DFT results

At the DFT (PBEsol) level, HgPb2Sn in Cm shows a formation enthalpy of 0.00 eV/atom. According to HSE06@PBE, the (110) surface of stishovite (SiO2) in P4_2/mnm (6.0 Å film) has a calculated smallest direct gap of 6.067 eV. When bulk SiO2 (P42/mnm) is measured, the optical gap is 8.75 eV (single crystal, 290 K, optical absorption threshold). According to DFT-LDA, P replacing O (2-fold site) in BaSr2MgGe2O8 in P-3m1 (1 in 16) has a total spin magnetic moment of the cell of 1 μB and a maximum site-projected spin moment of 0.602 μB. According to DFT-LDA, Ru5Si3(100) surface in Pbam (10.4 Å film) has a work function Φ of 4.79 eV. According to DFT (PBEsol), Fe substituting for Mg (site 2 of 2) in Mg3CdO4 in P4/mmm (under -2% of biaxial strain in the (001) plane, 1 in 12) has a cell parameter a of 4.308 Å, a unit cell dimension c of 4.480 Å, an average distance from the dopant site to its 6 nearest neighbors of 2.210 Å and a volume change per atom of 0.235 %. According to HSEsol, HfVTe4 in P2/m has a calculated Eg of 0.00 eV. According to DFT (PBEsol), VN(11-20) surface in P6_3mc (5.9 Å film) has an average nearest-neighbor distance ⟨dNN⟩ of 1.831 Å, a film thickness (nucleus to nucleus) of 4.595 Å and a shortest interatomic distance of 1.790 Å. According to WC, ordered InBr0.5I0.5(010) surface in Amm2 (9.3 Å film) has an ionization energy of 5.00 eV.